{"compound": "Ba2HfRuO6", "space_group": "Fm-3m", "method": "DFT-r2SCAN", "enthalpy of formation [eV/atom]": -2.92}
{"compound": "BP", "space_group": "P6̄m2", "measured": "BP (F-43m): formation enthalpy -115.5 kJ/mol (298 K, fluorine combustion calorimetry)", "method": "PET-OMat-S (machine-learned potential)", "enthalpy of formation [eV/atom]": 0.90}
{"compound": "SbO₂", "space_group": "Fm3̄m", "measured": "Sb2O4 (phase not stated): formation enthalpy -213 kcal/mol (298 K)", "method": "LAK", "enthalpy of formation [eV/atom]": -1.08}
{"compound": "InSc₅N₆", "space_group": "C2/m", "method": "DFT-PBEsol", "enthalpy of formation [eV/atom]": -1.72}